| Crystal | Space group | System | Functional | Remark | Result | measured |
|---|---|---|---|---|---|---|
| sphalerite-type CdTe | - | - | DFT (PBE) | - | lattice constant a 6.619 Å; density 5.496 g/cm³; mean distance to the nearest neighbour 2.866 Å; shortest distance from Cd to its first shell of neighbours 2.866 Å; longest distance from Cd to its first shell of neighbours 2.866 Å | a = 6.486 Å (zinc blende), density 5.87 g/cm³ (cubic, 300 K) |
| cubic HfV2O7 | Pa-3 | +2.4% (111) biaxial strain, out-of-plane dimension fixed | PET-OMat-S (machine-learned potential) | - | energy relative to the unstrained cell 11.80 meV/atom; mean in-plane stress, positive in tension 4.372 GPa | - |
| ordered ZrS1.5Se0.5 | P3m1 | - | hybrid DFT (HSE06) | - | calculated band gap 1.1 eV | - |
| umangite (Cu3Se2) | - | - | PET-OMat-S (machine-learned potential) | - | volume 18 Å³/atom | volume 17.56 Å³/atom (diffraction) |
| Ni2Cu5 | R-3m | ε_biax = -2.4% in the (0001) plane | DFT (r2SCAN) | - | density of states within about 0.2 eV of the Fermi level 0.477 states/eV per atom | - |
| Co2RuNi | P-6m2 | - | MACE-MPA-0 (machine-learned potential) | not the ground state; without LO-TO splitting | top optical phonon 235 cm-1 | - |
| H4MnO2Br2 | C2/m | +3% uniaxial strain along [010] | DFT (PBEsol) | not the ground state; doubtful | mean electron mass 1.97 m_e | - |
| ZrTiVN3 | P3m1 | - | DFT (PBE) | - | density of states within about 0.2 eV of the Fermi level 0.524 states/eV per atom | - |
| Pd3Ga2Sn2 | Cm | - | DFT (PBE) | - | energy of formation -0.4 eV/atom | - |
| BaNi2GeSi | I4mm | - | PET-OMat-S (machine-learned potential) | - | lowest optical phonon at the zone centre (negative if imaginary) 19.69 cm⁻¹ | - |
| NaCrWS4 | P2/m | - | DFT (r2SCAN) | doubtful: it includes the strain energy of another functional's geometry | energy of formation -0.9 eV/atom | - |
| ordered Cd0.5Zn0.5WO4 | P2 | - | HSE06@PBE | - | calculated smallest direct gap 4.766 eV | - |
| ordered In0.5Ga1.5O3 | Cm | ε_biax = +3% in the (001) plane | HSE06@PBE | - | calculated band gap 2.8 eV | In0.5Ga1.5O3 (alloy): band gap 4.55 eV (film) |
| ordered Mg0.25Cd0.5Zn0.25S | P3m1 | under uniaxial strain of -3.6% in the [11-20] direction | GW (G0W0 from PBE) | - | calculated smallest direct gap 2.516 eV | - |
| CsCl-type LiAu | - | - | DFT (PBEsol) | - | volume 14 Å³/atom | - |
| CsGaRe2O6 | P4/mmm | - | DFT (PBEsol) | - | lattice constant a 5.928 Å; lattice constant c 3.792 Å; density 8.361 g/cm³; mean distance to the nearest neighbour 1.989 Å; shortest distance from Ga to its first shell of neighbours 1.869 Å; longest distance from Ga to its first shell of neighbours 1.869 Å | - |
| Li7TaO6 | R3 | under uniaxial strain of -1.5% in the [1-100] direction | PET-OMat-S (machine-learned potential) | - | volume 9 Å³/atom | - |
| YVO3 | Pm-3m | - | PBE+U | not the ground state | net moment 0.4 μB/atom | - |
| PtFe | R-3m | -1% biaxial strain in the (0001) plane | DFT (PBEsol) | not the ground state; doubtful | energy relative to the unstrained cell 4.526 meV/atom | - |
| Ga2NAs | P-4m2 | - | DFT (LDA) | - | volume 16 Å³/atom | - |
| CuMn2BiTe4 | Cm | ε_biax = +1.5% in the (010) plane | DFT (PBE) | - | net moment 1.2 μB/atom | - |
| TiSn3S4Te4 | C2/m | - | DFT (LDA) | - | density of states within about 0.4 eV of the Fermi level 0.444 states/eV per atom | - |
| ordered TiSeS0.5Te0.5 | P3m1 | pressurized to 2 GPa | PBE+D3(BJ) | - | volume 21 Å³/atom | - |
| RbInS2 | I4/mcm | - | DFT (PBEsol) | - | elastic constant C13 8.12 GPa; elastic constant C33 91.95 GPa; elastic constant C44 10.29 GPa; Poisson's ratio (Hill average) 0.259; longitudinal speed of sound in a polycrystal 3.266 km/s; transverse speed of sound in a polycrystal 1.863 km/s | - |
| Ir2PtNiSi4 | Pm | ε_biax = -2% in the (100) plane | DFT (r2SCAN) | - | volume 14 Å³/atom | - |
| ZrNiAl-type YPdAl | - | ε_biax = -1% in the (11-20) plane | DFT (PBE) | - | lattice constant a 7.140 Å; lattice constant c 4.020 Å; density 6.173 g/cm³; mean distance to the nearest neighbour 2.769 Å; shortest distance from Y to its first shell of neighbours 2.933 Å; longest distance from Y to its first shell of neighbours 3.292 Å | unstrained YPdAl (P-62m): a = 7.22, c = 3.943 Å (300 K, X-ray powder diffraction) |
| PdCuNiSn | F-43m | pressurized to 7.5 GPa | vdW-DF | - | density of states within about 0.2 eV of the Fermi level 0.540 states/eV per atom; mean Fermi velocity 6.552 10⁵ m/s | - |
| beta-GaSe | P63/mmc | - | PET-OMAD-S+D3(BJ) (machine-learned potential) | without LO-TO splitting | top optical phonon 308 cm-1 | highest zone-centre phonon 306.4 cm⁻¹ (hexagonal layered (beta), single crystal, Raman scattering) |
| LiZnC12 | P6/mmm | ε_biax = +0.8% in the (11-20) plane | MACE-MPA-0 (machine-learned potential) | doubtful: it relaxed to a cell whose proportions differ from the given one's by over 8% | energy relative to the unstrained cell 1.613 meV/atom; mean in-plane stress, positive in tension 2.669 GPa | - |
| ordered CdS0.375Se0.625 | R3m | - | TPSS | - | calculated band gap 0.8 eV | - |
| La2MnO4 | P42/ncm | - | PBE+U | - | energy of formation -3.2 eV/atom | - |
| SiGeAs2O | P21 | - | DFT (r2SCAN) | - | density 4.218 g/cm³; mean distance to the nearest neighbour 1.971 Å; lattice constant a 6.119 Å; lattice constant b 6.159 Å; lattice constant c 6.262 Å; β of the conventional cell 117.2 ° | - |